Calculated properties

Experimentally, CdTe (F-43m) has an ionisation energy of 5.9 eV (photoemission threshold). DFT (PBEsol) predicts that the (10-10) cinnabar-type CdTe surface (5.3-Å-thick slab) has an ionisation energy of 5.12 eV. DFT (PBE) gives AlInS<sub>3</sub> [R-3, rhombohedral] a lattice constant a of 6.344 Å, a cell length c of 17.30 Å, a ρ of 3.933 g/cc, an average nearest-neighbor distance ⟨d<sub>NN</sub>⟩ of 2.449 Å and a smallest interatomic separation of 2.422 Å. AM05 gives the (001) BiPdSb surface [P-1, triclinic] (6.3-Å-thick slab) a workfunction of 3.76 eV. DFT (PBE) predicts that the (001) B20 OsSi surface (7.1-Å-thick slab) has a workfunction of 4.84 eV. MS2 predicts that the (11-20) surface of PdSe [P63/mmc] (3.9 Å film) has a workfunction of 4.80 eV. PET-OMat-S+D3(BJ) (machine-learned potential) gives PtPdRb<sub>4</sub>C<sub>4</sub> [C2/m, monoclinic] an enthalpy of formation of -0.02 eV/atom. DFT (PBEsol) predicts that the (111) cuprite Cu<sub>2</sub>O surface (12.1-Å-thick slab) (remark: doubtful: it includes the strain energy of another functional's geometry) has a surface energy of 1.09 J/m^2. Experiment gives CoFe0.5Al0.5 (Pm-3m) an ordered moment of 2.68 μB (film, 10 nm, for Fe, 300 K, XMCD sum rules). DFT (PBEsol) gives AlFeCo2 [P4/mmm] a D(E) averaged from about 0.4 eV below to about 0.4 eV above E<sub>F</sub> of 0.533 states/eV per atom, a degree of spin polarisation around E<sub>F</sub> of -5.09 % and a maximum spin magnetic moment on a single atom of 2.679 μ_B. Experimentally, bulk SiO2 (P42/mnm) has an optical gap of 8.75 eV (single crystal, 290 K, optical absorption threshold). DFT (PBEsol) gives the (110) surface plane of orthorhombic tridymite (SiO<sub>2</sub>) [C222<sub>1</sub>, orthorhombic] (8.7-Å-thick slab) a calculated direct gap E<sub>g</sub>,dir of 5.295 eV. DFT (r2SCAN) gives a neutral As vacancy (site 4 of 4) in Ga3AlAs4 [P3m1] (32-atom cell) an avg. 1NN radial relaxation around the defect (+ outward, − inward) of -0.117 Å and a largest displacement of a host atom of 0.315 Å. DFT (LDA) gives the (110) ordered PbS<sub>0.5</sub>Se<sub>0.5</sub> surface [P4mm, tetragonal] (18.4-Å-thick slab) an electron affinity (EA) of 3.76 eV. rVV10 gives a nanosheet of ordered Ge<sub>0.5</sub>Si<sub>0.5</sub>CrTe<sub>3</sub> [R3, rhombohedral] (2 ML) an average nearest-neighbor distance ⟨d<sub>NN</sub>⟩ of 2.595 Å, a thickness excluding van der Waals radii of 10.42 Å and a mean layer spacing of 6.931 Å. MACE-MPA-0 (machine-learned potential) predicts that an As<sub>P</sub> center in β-Li<sub>3</sub>PO<sub>4</sub> (1 out of 4) has a substitution energy E<sub>sub</sub> of 3.89 eV. DFT (r2SCAN) predicts that the (111) Ru<sub>3</sub>Ta surface [Pm-3m, cubic] (6.7-Å-thick slab) has a workfunction of 4.76 eV. DFT (PBE) gives Co3NiSi8 [I4/mmm] a D(E) averaged from about 0.4 eV below to about 0.4 eV above E<sub>F</sub> of 0.269 states/eV per atom. DFT (PBE) gives the (110) rock-salt ZrN surface [Fm-3m, cubic] (4.8-Å-thick slab) (remark: doubtful: it includes the strain energy of another functional's geometry) a surface energy of 2.72 J/m^2. DFT (r2SCAN) predicts that the (100) ordered Hf<sub>0.25</sub>Zr<sub>0.25</sub>Ti<sub>0.5</sub>O<sub>2</sub> surface [I-4m2, tetragonal] (3.4-Å-thick slab) (remark: doubtful: it includes the strain energy of another functional's geometry) has a surface energy of 0.96 J/m^2. DFT (PBEsol) gives MoFeAl [I4mm] (remark: without LO-TO splitting) a top zone-centre optical mode of 366 cm-1. DFT (PBEsol) gives a Sn<sub>Sb</sub> center (site 4 of 5) in Ga<sub>4</sub>In<sub>2</sub>AsSb<sub>5</sub> [Pm, monoclinic] (10% Sn substitution) a D(E) averaged from about 0.4 eV below to about 0.4 eV above E<sub>F</sub> of 0.124 states/eV per atom. DFT (r2SCAN) predicts that a neutral C vacancy in TiNb3C2N2 [P-6m2] (32-atom cell) has a D(E) averaged from about 0.4 eV below to about 0.4 eV above E<sub>F</sub> of 0.440 states/eV per atom. DFT (PBEsol) predicts that NiCo<sub>2</sub>Fe<sub>3</sub> [Cmmm, orthorhombic] has a D(E) averaged from about 0.4 eV below to about 0.4 eV above E<sub>F</sub> of 0.932 states/eV per atom, a degree of spin polarisation around E<sub>F</sub> of -66.42 % and a maximum spin magnetic moment on a single atom of 2.787 μ_B. When CdO (Fm-3m) is measured, the bulk modulus is 140 GPa. DFT (PBEsol) predicts that rock-salt CdO has a compression modulus of 146 GPa. PET-OMAD-S (machine-learned potential) gives ordered W<sub>0.8</sub>Mo<sub>0.2</sub>N [Amm2, orthorhombic] a compression modulus of 353 GPa. DFT (PBE) gives a Sc<sub>Ti</sub> center (10-fold site) in ordered TiPtGe<sub>0.5</sub>Si<sub>0.5</sub> [R3m, rhombohedral] (-0.8% biaxial strain in the (0001) plane (cubic {111}), 1 in 8 substituted) a lattice constant a of 4.168 Å, a cell length c of 20.95 Å, a ⟨d⟩ from the doped site to its 10 NNs of 2.850 Å and a volumetric strain based on volume per atom of 1.039 %. PW91 gives the (100) PdPtSi surface [I-4m2, tetragonal] (10.2-Å-thick slab) a workfunction of 5.00 eV. r2SCAN+SOC gives zinc-blende BiGa [F-43m, cubic] a D(E) averaged from about 0.4 eV below to about 0.4 eV above E<sub>F</sub> of 0.107 states/eV per atom. LDA (VWN) predicts that the (101) ε-TiH<sub>2</sub> surface [I4/mmm, tetragonal] (12.7-Å-thick slab) (remark: doubtful: it includes the strain energy of another functional's geometry) has a surface energy of 1.78 J/m^2. SevenNet-l3i5 (machine-learned potential) gives the (100) TeO<sub>3</sub> surface [Pnma, orthorhombic] (7.9-Å-thick slab) a surface energy of 0.96 J/m^2. DFT (LDA) gives In<sub>3</sub>SbBi<sub>2</sub> [Pmm2, orthorhombic] (remark: doubtful) a D(E) averaged from about 0.4 eV below to about 0.4 eV above E<sub>F</sub> of 0.289 states/eV per atom. DFT (LDA) predicts that a neutral H interstitial in 1T-HfS2 [P-3m1] (under +3% of biaxial strain in the (0001) plane, 27-atom cell) (remark: doubtful) has a total spin moment m<sub>s</sub> of the cell of 0.003 μ_B and a maximum spin magnetic moment on a single atom of 0.000 μ_B. DFT (r2SCAN) gives YSc2In3N6 [C2/m] a calculated energy band gap of 2.26 eV. WC gives the (010) IrGe surface [Pnma, orthorhombic] (3.6-Å-thick slab) (remark: doubtful: it includes the strain energy of another functional's geometry) a surface energy of 1.44 J/m^2.